First-principles data

O₂Sr (space group I4/mmm, No. 139) (ion: Cu, by: interstitial, directions: 1) was studied in r²SCAN (on a learned potential's structures, which DFT didn't relax again where its forces were small, with any size correction from that potential's own relaxations), where its migration barrier for interstitial Cu equals 0.10 eV.

orthorhombic InLiSe₂ was studied in r2SCAN, where its net moment equals 0.0 μB per atom.

NaNi₃O₆ (space group C2/m, No. 12) was studied in r2SCAN (remark: the magnetic order is undecided), where its net moment equals 0.0 μB per atom.

Within r2SCAN, Rb6Na2Nb2O9 (space group P-1) is found to have a net moment of 0.0 μB per atom.

The (001) surface plane of AsSi₂TeZr₂ (space group I4/mmm, No. 139) was studied in r2SCAN, where its surface energy equals 0.0 J/m².

N₂TeTh₂ (space group I4/mmm, No. 139) was studied in r2SCAN, where its energy of formation equals -2.1 eV per atom.

Within PBEsol, Ni₂Si₂Sm (space group I4/mmm, No. 139) (remark: 4f levels left out) is found to have a calculated band gap of 0.0 eV.

I₂Mg₃Te₂ (space group P-4m2, No. 115) was studied in r²SCAN+rVV10, where its density equals 3.77 g/cm³, its energy above competing phases equals 33 meV/atom and its cohesive energy equals 2.99 eV/atom.

Within r2SCAN, interstitial H in AsNbSi (space group P4/nmm, No. 129) is found to have a binding energy of one added H atom of -1.27 eV, a volume that one added H atom takes up of 3.3 Å³ and a change of the cell's net moment with one H atom added of 0.00 μB.

AuLa₂Pd (space group P2₁/m, No. 11) was studied in r2SCAN, where its volume equals 27 Å³ per atom.

Within HSE06, CdCs₄O₄Zn (space group P2₁2₁2, No. 18) is found to have a calculated band gap of 3.2 eV.

B₂O₈Si₂Sr (space group Pnma, No. 62) was studied in r2SCAN, where its volume equals 11 Å³ per atom. In the lab, it shows a volume of 11.08 Å³/atom (diffraction).

Within r²SCAN+D4, BiO₃Y (space group P4/nmm, No. 129) is found to have an energy of formation of -2.6 eV per atom.

Within VASP (PBEsol with hybrid band edges), MoSe₂:Ti (N_Ti = 10^15.8 cm⁻³, T_growth = 1100 °C, anion share = 0.7) (remark: an upper limit) is found to have a log10 of the compensating charge per cm³ of 12.

Within our DFT code (PBEsol), SiC: 4H-SiC with 2 N added and 3 C removed, in charge state +2, structure 1b022c is found to have an energy from the start of 0.30 eV.

HfO2: polar orthorhombic HfO2 with 5 H added, in charge state +1, structure 42162a was studied in r2SCAN, where its energy from the start equals 0.03 eV.